DFT-r2SCAN gives orthorhombic AsGaIn3P3 in #38 an a-axis length of 4.137 Å, a unit-cell edge length b of 8.253 Å and a c-axis length of 11.71 Å.

r2SCAN+SOC predicts that a neutral Zn vacancy (site 2 of 2) in TiRh4Zn2Ga in P4/mmm (32-atom cell) has an average DOS within approximately ±0.4 eV of the Fermi level of 0.304 states/eV per atom.

HISS gives tetragonal copper monoxide (CuO) in #131 an average DOS within approximately ±0.4 eV of the Fermi level of 0.403 states/eV per atom.

Experiment gives bulk ZnMoO4 (P2/c) a band gap of 3.17 eV (powder, diffuse reflectance). HLE17 gives a (010)-oriented surface of monoclinic zinc molybdenum oxide (ZnMoO4) in #14 (10.2 Å film) a calculated smallest valence-to-conduction band gap at the same k-point of 3.790 eV.

DFT-r2SCAN predicts that a Zn substitutional on P in a sheet of AgP2S6V (1 in 4) (remark: not the ground state; doubtful) has an electron affinity χ of 5.86 eV.

DFT-HSE06 predicts that a neutral Fe-site vacancy in tetragonal intermetallic Fe2CoGa in #123 (32-atom cell) has a net spin magnetisation per cell of 56.69 μ_B and a maximum local spin moment of 3.127 μ_B.

DFT-r2SCAN predicts that Ag10FeCu5 in P4mm (middle pair) (remark: doubtful: the run may have ended in a false, metastable or unconverged electronic or spin state) has a pair interaction energy E_int (negative values indicate attraction) of 0.006 eV.

PBEsol+U predicts that an orthorhombic Cl2H2MnO(100) slab in #62 (4.4 Å film) (remark: doubtful: it includes the strain energy of another functional's geometry) has a specific surface energy of 0.31 J/m².

DFT-r2SCAN gives a (001)-oriented surface of cubic magnesium rhodium selenide (MgRh4Se8) in #216 (15.6 Å film) an average DOS within approximately ±0.2 eV of the Fermi level of 0.591 states/eV per atom.

DFT-r2SCAN predicts that monoclinic iridium aluminum oxide (IrAlO4) in #14 has an E_f of -1.88 eV/atom.

HISS gives a Bi substitutional on Sb (site 2 of 2) in tetragonal cesium sodium magnesium antimonide (CsNaMg2Sb2) in #99 (1 in 8) a calculated maximum gap around the Fermi energy of 1.527 eV and a calculated highest occupied to lowest unoccupied eigenvalue gap of 1.527 eV.

GFN1-xTB (tight binding) gives a Sb substitutional on Si (next to 4 Si) in tetragonal Ge2Si5Sn in #121 (1 in 25) a calculated highest occupied to lowest unoccupied eigenvalue gap of 0.000 eV.

DFT-r2SCAN gives monoclinic Ga12S4Se3Te3 in #10 (remark: doubtful: it includes the strain energy of another functional's geometry) an energy relative to the composition-weighted average of Ga6Se3S2 and Ga6Te3S2 in their R-3m forms of 7.669 meV atom⁻¹.

MACE-MPA-0 (machine-learned potential) gives trigonal tungsten cobalt nickel silicide (WCoNi2Si5) in #156 a Hill shear modulus of 54.09 GPa, an isotropic Young's modulus in the Voigt–Reuss–Hill (VRH) scheme of 146.9 GPa, an elastic stiffness coefficient c11 of 229.4 GPa, an elastic stiffness coefficient c12 of 132.7 GPa, an elastic stiffness coefficient c13 of 145.7 GPa and an elastic stiffness coefficient c33 of 251.8 GPa.

rMS-RPBEl gives a tetragonal intermetallic TaNb2Mo5(100) slab in #139 (11.2 Å film) a calculated VBM–CBM gap of 0.00 eV.

DFT-r2SCAN predicts that a neutral W-on-Ta antisite (site 3 of 3) in Ti5Ta5W2 in C2/m (36-atom cell) has an average nearest-neighbor outward relaxation at the defect site of -0.024 Å and a largest displacement of a host atom of 0.082 Å.